Simulation summary

Calculations on C2H6Cl2SO (space group P21) (at 6 GPa) with rVV10 yield an average volume per atom of 10.0 Å³/atom.

Calculations on Rb2TiClBr5 (space group I4mm) with PET-OMAD-S (machine-learned potential) yield an average volume per atom of 30.7 Å³/atom.

With r2SCAN, we obtain for trigonal RuRh2Al3 (space group P-3m1) an average volume per atom of 13.2 Å³/atom.

With TM, we obtain for K2CaSnO4 (space group P2/m) an average volume per atom of 15.0 Å³/atom.

Calculations on monoclinic Mg6TeSe5 (space group C2/m) with r2SCAN yield an average volume per atom of 21.4 Å³/atom.

With r2SCAN, we obtain for Ba2InGaO5 (space group Cm) (+1% biaxial strain in the (001) plane) an average volume per atom of 16.3 Å³/atom.

With rev-vdW-DF2, we obtain for WMo2Se6 (space group P-6m2) an average volume per atom of 21.2 Å³/atom.

With r2SCAN, we obtain for BaHfAs2 (space group P63/mmc) an average volume per atom of 26.3 Å³/atom.

With PET-OMat-S (machine-learned potential), we obtain for Ca3SnGe5P6 (space group Cm) an average volume per atom of 22.1 Å³/atom.

Calculations on Nb2MoWS8 (space group Pmm2) with rVV10 yield an average volume per atom of 19.3 Å³/atom.

With PBEsol, we obtain for CaHgGe (space group Pnma) an average volume per atom of 22.6 Å³/atom.

With r2SCAN, we obtain for tetragonal La2P (space group I4/mmm) an average volume per atom of 27.4 Å³/atom.

Calculations on trigonal SnZr3S4Se4 (space group P3m1) with rev-vdW-DF2 yield an average volume per atom of 24.4 Å³/atom.

Calculations on tetragonal NiBiNO (space group P4/nmm) with PET-OMat-S (machine-learned potential) yield an average volume per atom of 14.7 Å³/atom.

Calculations on trigonal Ta2HfS2Se4 (space group P3m1) (under 1 GPa) with rev-vdW-DF2 yield an average volume per atom of 22.0 Å³/atom.

With r2SCAN, we obtain for tetragonal In3Sb2As (space group I4/mmm) (uniaxially strained by +1.6% along [110]) an average volume per atom of 26.9 Å³/atom.

With PBEsol, we obtain for orthorhombic Ag2CuAsSe4 (space group Fmm2) an average volume per atom of 23.8 Å³/atom.

With BEEF-vdW, we obtain for YReFe4 (space group F-43m) an average volume per atom of 14.3 Å³/atom.

Calculations on monoclinic Al3S4 (space group C2/m) with rVV10 yield an average volume per atom of 18.2 Å³/atom.

Calculations on trigonal Sc6Sn2N (space group P-3m1) with r2SCAN yield an average volume per atom of 20.2 Å³/atom.

In the lab, C14H24CoN2O15P4 (C2/c) shows a volume of 9.67 Å³/atom (293 K, diffraction). Calculations on monoclinic C14H24CoN2O15P4 (space group C2/c) with rVV10 yield an average volume per atom of 9.6 Å³/atom.

When CO2 (Pa-3) at ambient pressure is measured, the volume is 14.82 Å³/atom (150 K, diffraction). Calculations on tetragonal CO2 (carbon dioxide) (space group P42/mnm) (under 4 GPa) with HSE06+D3 yield an average volume per atom of 11.8 Å³/atom.

Calculations on orthorhombic AgSbS (space group Pnma) with SevenNet-l3i5 (machine-learned potential) yield an average volume per atom of 27.1 Å³/atom.

With r2SCAN, we obtain for cubic Ta7Ni (space group Pm-3) an average volume per atom of 17.4 Å³/atom.

Calculations on trigonal Ca6SO2F6 (space group P-31m) with r2SCAN+D3(BJ)-ATM yield an average volume per atom of 14.7 Å³/atom.

With PET-OMat-S+D3(BJ) (machine-learned potential), we obtain for Rb2LiAsF6 (space group Fm-3m) (-2.4% uniaxial strain along [001]) an average volume per atom of 14.8 Å³/atom.

Calculations on rhombohedral MoPt3 (space group R-3m) with MACE-MPA-0 (machine-learned potential) yield an average volume per atom of 15.6 Å³/atom.

In the lab, TiNiO3 (R-3) shows a volume of 10.11 Å³/atom (diffraction). Calculations on LiNbO3-type TiNiO3 with MACE-MPA-0 (machine-learned potential) (remark: not the ground state) yield an average volume per atom of 10.5 Å³/atom.

With PET-OMat-S (machine-learned potential), we obtain for monoclinic Ti3Co2PdSi3 (space group Cm) an average volume per atom of 14.9 Å³/atom.

Calculations on LaLiIn (space group P63/mmc) with PET-MAD-S 1.6 (machine-learned potential) yield an average volume per atom of 26.2 Å³/atom.

With PBEsol, we obtain for Li2UTe3 (space group C2/m) an average volume per atom of 26.7 Å³/atom.

Calculations on monoclinic La4SiO8 (space group C2/m) with PBEsol yield an average volume per atom of 16.0 Å³/atom.